Calculated properties

Crystal, Symmetry, System, Functional, Remark, Result, measured
t-hafnium dioxide (100) surface, -, 7.1 Å thin film, PBE0@PBE, -, computed smallest direct gap 6.337 eV, "bulk HfO2 (monoclinic, P21/c): smallest direct gap = 5.61 eV (powder, 300 K, diffuse reflectance)"
face-centered cubic hafnium (110) surface, -, 14.0 Å thin film, optB86b-vdW, doubtful: it includes the strain energy of another functional's geometry, surface energy 2.01 J/m², -
LiHFePO5, P-1, "neutral missing O atom (site 1 of 5), 36 atoms per supercell", optB88-vdW+U, not the ground state, net spin moment of the cell 20 μB; largest spin moment on one atom 4.353 μB, -
cubic BaTiO3, Pm-3m, -, DFT-PBEsol, -, computed band gap 1.79 eV, "band gap = 3.41 eV (thermal gap from high-temperature equilibrium conductivity (above 600 C), conductivity minimum vs PO2)"
MnCo2Ti, Fm-3m, -, LAK, doubtful, density of states within about 0.4 eV of the Fermi level 0.319 states/eV per atom; spin polarisation near the Fermi level 77.88 %; largest spin moment on one atom 3.300 μB, -
Si3GeSn2 (100) surface, Imm2, H-terminated 4.1 Å slab, DFT-HSE06, -, ionization potential 5.28 eV, -
Ca2NI, R-3m, "(11-20) surface, 5.6 Å film", DFT-PBE, -, electron affinity 2.54 eV, -
α-cristobalite silicon dioxide (100) surface, P4_12_12, 7.6 Å thin film, DFT-PBEsol, -, electron affinity 2.42 eV, SiO2 (amorphous): electron affinity = 0.9 eV (298 K)
Zn2BeS3, P3m1, "neutral Be self-interstitial, vs. pure elements, 24 atoms/cell", DFT (LDA), -, formation energy 3.43 eV, -
Sc3Li2NaN3Cl3, Cm, -, DFT-HSE06, -, computed band gap 4.80 eV, -
In2Sc3N5, C2/m, "neutral missing N atom (next to 3 In and 3 Sc), vs. pure elements, 30 atoms/cell", MACE-MPA-0+D3(BJ) (machine-learned potential), -, formation energy 2.32 eV, -
GaLiNa2As2 (110) surface, Cmce, 4.6 Å thin film, PBE0@PBE, -, electron affinity 2.46 eV, -